First-principles data

| formula | space group | case | functional | remark | result | measured |
|---|---|---|---|---|---|---|
| hexagonal Ho3CuSiS7 | P6_3 | calculated at 600 K | r²SCAN | - | lattice thermal conductivity κ_L 1.1 W/mK; lattice thermal conductivity κ_l in the absence of isotopic disorder 1.1 W/mK; κ_ph with boundary scattering for 100 nm grains 0.90 W/mK; phonon thermal diffusivity D_ph 0.53 mm²/s; C_V/V 2.03 MJ/(m³ K); anharmonic linewidth/frequency (heat-capacity-weighted, %) 4.0 | - |
| farringtonite Mg3(PO4)2 | P2_1/c | calculated at 600 K | r²SCAN | - | lattice thermal conductivity κ_L 3.8 W/mK; lattice thermal conductivity κ_l in the absence of isotopic disorder 3.8 W/mK; κ_ph with boundary scattering for 100 nm grains 3.2 W/mK; phonon thermal diffusivity D_ph 1.3 mm²/s; C_V/V 2.93 MJ/(m³ K); anharmonic linewidth/frequency (heat-capacity-weighted, %) 3.3 | - |
| triclinic Lu4Zr3O12 | P-1 | calculated at 600 K | r²SCAN | - | lattice thermal conductivity κ_L 2.7 W/mK; lattice thermal conductivity κ_l in the absence of isotopic disorder 2.7 W/mK; κ_ph with boundary scattering for 100 nm grains 2.2 W/mK; phonon thermal diffusivity D_ph 0.89 mm²/s; C_V/V 3.04 MJ/(m³ K); anharmonic linewidth/frequency (heat-capacity-weighted, %) 5.4 | - |
| monoclinic ZnBeSe2 | Cm | calculated at 300 K | r²SCAN | - | lattice thermal conductivity κ_L 16 W/mK; lattice thermal conductivity κ_l in the absence of isotopic disorder 18 W/mK; κ_ph with boundary scattering for 100 nm grains 7.2 W/mK; phonon thermal diffusivity D_ph 8.9 mm²/s; C_V/V 1.84 MJ/(m³ K); anharmonic linewidth/frequency (heat-capacity-weighted, %) 0.65 | - |
| Ag2HgGeTe4 | I-4 | at 300 K | r²SCAN+rVV10 | - | lattice thermal conductivity κ_L 0.40 W/mK; lattice thermal conductivity κ_l in the absence of isotopic disorder 0.40 W/mK; κ_ph with boundary scattering for 100 nm grains 0.35 W/mK; phonon thermal diffusivity D_ph 0.31 mm²/s; C_V/V 1.27 MJ/(m³ K); anharmonic linewidth/frequency (heat-capacity-weighted, %) 7.4 | - |
| 3R-MoTe2 | R3m | calculated at 300 K | r²SCAN+rVV10 | - | lattice thermal conductivity κ_L 18 W/mK; lattice thermal conductivity κ_l in the absence of isotopic disorder 19 W/mK; κ_ph with boundary scattering for 100 nm grains 8.7 W/mK; phonon thermal diffusivity D_ph 12 mm²/s; C_V/V 1.52 MJ/(m³ K); anharmonic linewidth/frequency (heat-capacity-weighted, %) 0.41 | MoTe2 (P63/mmc): thermal conductivity 2.5 W/(m K) (single crystal, along c, 300 K, TDTR) |
| trigonal BaMnAsO6 | P312 | calculated at 600 K | r²SCAN+U | metallic, and in good metals electrons carry most of the heat; the lattice part leaves out scattering by electrons, so may be too high | κ_ph ∥ a 2.6 W/mK; κ_L,b 2.6 W/mK; lattice thermal conductivity κ_l in the c direction 1.6 W/mK | - |
| half-Heusler HfIrSb | F-43m | calculated at 600 K | r²SCAN | - | lattice thermal conductivity κ_L 10 W/mK; lattice thermal conductivity κ_l in the absence of isotopic disorder 10 W/mK; κ_ph with boundary scattering for 100 nm grains 7.4 W/mK; phonon thermal diffusivity D_ph 5.2 mm²/s; C_V/V 1.97 MJ/(m³ K); anharmonic linewidth/frequency (heat-capacity-weighted, %) 0.62 | - |